Computed values

Eu₃Bi₂ (space group R3̄c, No. 167) / TASK / largest single-site spin moment (m_max): 6.617 μ_B
NaZnBiSb (space group I4/mmm, No. 139) / DFT (LDA) (remark: doubtful: it relaxed to a cell whose proportions differ from the given one's by over 8%) / calculated band gap: 0.00 eV
BScN2 (space group P-3m1) / r²SCAN+rVV10 / ΔHf: -0.96 eV/atom
rutile-type ruthenium dioxide / DFT (r2SCAN) / lattice constant a: 4.483 Å / lattice parameter c: 3.113 Å / calculated density: 7.064 g/cm3 / mean nearest-neighbor separation: 1.936 Å; vs experiment: a = 4.51, c = 3.11 Å (tetragonal), density = 6.97 g/cm³ (tetragonal, relative density)
MgZnPb (space group P6₃/mmc, No. 194) / HSEsol / lowest zone-center optical phonon frequency (negative if imaginary): 26.50 1/cm
Cu₂CdGeTe₄ (space group C2, No. 5) / MACE-MPA-0 (machine-learned potential) / ΔE relative to the I4̄2m configuration: 12.75 meV per atom
MnCo (space group Pm3̄m, No. 221), +3% uniaxial strain along [001] / DFT (LDA) / orbital moment of the most magnetic element: 0.030 μ_B / energy difference ΔE with respect to the unstrained lattice: 6.126 meV per atom / uniaxial tensile stress (negative in compression): 6.054 GPa
MnTiBr6 (space group R-3) / DFT (r2SCAN) (remark: doubtful) / hole conductivity effective mass (directional harmonic mean): 0.918 m_0
SrC₆ (space group Pm3̄m, No. 221) / WC / calculated band gap: 0.00 eV; vs experiment: SrC6 (P63/mmc): band gap = 0 eV (a metal, no gap)
C34H54Se2 (space group P-1) / DFT (LDA) (remark: doubtful: it includes the strain energy of another functional's geometry) / ΔHf: -0.21 eV/atom
Cs₂NaNF₆ (space group Fm3̄m, No. 225) / hybrid DFT (HSE06) / calculated band gap: 4.22 eV
Cd2Zr3O8 (space group C2/m), +0.5% biaxial strain in the (010) plane / hybrid DFT (HSE06) / average volume per atom: 14.3 Å³/atom
Co₂FeSi (space group Fm3̄m, No. 225), -1.5% uniaxial strain along [111] / PET-OMat-S (machine-learned potential) / energy difference ΔE with respect to the unstrained lattice: 2.462 meV per atom / uniaxial tensile stress (negative in compression): -4.822 GPa
Cs₂KRbTe₆ (space group Cm, No. 8) / MS0 / ΔHf: -0.84 eV/atom
Li₃ClI₂ (space group Imm2, No. 44) / DFT (r2SCAN) / calculated band gap: 4.84 eV
ZrBi2 (space group Pnma) / DFT (PBEsol) / density of states within about 0.4 eV of the Fermi energy: 0.377 states/eV per atom
SnCu₃O₄ (space group Pc, No. 7) / BEEF-vdW (remark: doubtful: it includes the strain energy of another functional's geometry) / ΔE relative to the I4̄2m configuration: 21.14 meV per atom
C12H12Cl4N2Pt (space group P-1) / r²SCAN+D3(BJ) / electron effective mass: 0.93 m_0
VRuCo₂ (space group P4/mmm, No. 123) / DFT (PBEsol) / bulk elastic modulus: 286 GPa
SnHg3S4 (space group P-43m), +1% biaxial strain in the (001) plane / DFT (PBEsol) / average volume per atom: 27.2 Å³/atom
Ag₄C₄N₄Te₃S (space group Pm, No. 6) / Hartree-Fock (remark: doubtful) / extinction coefficient κ (λ = 589 nm): 0.000
TiV₂W (space group Immm, No. 71), -3% biaxial strain in the (100) plane, other dimensions held / hybrid DFT (HSE06) / density of states within about 0.2 eV of the Fermi energy: 0.935 states/eV per atom / Fermi velocity averaged over the Fermi surface: 4.144 10⁵ m/s / energy difference ΔE with respect to the unstrained lattice: 38.56 meV per atom / direction-averaged in-plane stress σip (positive for tension): -15.28 GPa
In₃GaSb₄ (space group I2₁2₁2₁, No. 24) / TM (remark: doubtful: it includes the strain energy of another functional's geometry) / ΔHf: -0.03 eV/atom
CdMg₂ZnS₄ (space group P3m1, No. 156), P3m1 order with 40% unlike pairs / revTPSS (remark: doubtful: it includes the strain energy of another functional's geometry) / energy per atom referenced to the P3m1-ordered phase with 20% unlike pairs: -0.485 meV per atom
Pb₃HgTe₄ (space group P1, No. 1), P1 order with 46% unlike pairs / DFT (r2SCAN) / ΔE relative to the C2/m configuration: -3.137 meV per atom
PdGeSe4 (space group P2/m), +3% biaxial strain in the (100) plane / r²SCAN+D3(BJ) / average volume per atom: 22.9 Å³/atom
La₂PdCuO₆ (space group R3̄, No. 148), +1% biaxial strain in the (0001) plane / mBEEF / density of states within about 0.2 eV of the Fermi energy: 0.449 states/eV per atom / energy difference ΔE with respect to the unstrained lattice: 1.713 meV per atom / direction-averaged in-plane stress σip (positive for tension): 2.807 GPa
Be2BO3H (space group R-3c), +1.5% biaxial strain in the (0001) plane / r²SCAN+rVV10 / calculated Eg^dir: 6.505 eV
BaPt3Si (space group P4/nmm) / DFT (r2SCAN) / second-order elastic constant C33: 190.1 GPa / second-order elastic constant C44: 57.18 GPa / Voigt-Reuss-Hill Poisson ratio ν_VRH: 0.326 / polycrystalline longitudinal elastic wave velocity vl: 3.909 km/s / transverse elastic wave velocity in the polycrystal: 1.984 km/s / θD from elastic constants: 244.8 K
Pt₄AuNi₅ (space group P4/mmm, No. 123) / PET-OMat-S (machine-learned potential) / lowest zone-center optical phonon frequency (negative if imaginary): 42.55 1/cm
Cu3Sn (space group P63/mmc), -2.4% biaxial strain in the (11-20) plane / DFT (PBEsol) / average volume per atom: 13.7 Å³/atom; vs experiment: unstrained Cu3Sn (Cmcm): volume = 14.27 Å³/atom (293 K, diffraction)
BaLaFe2O5 (space group P4/mmm), no spin / MS-B86bl / density of states within about 0.2 eV of the Fermi energy: 1.164 states/eV per atom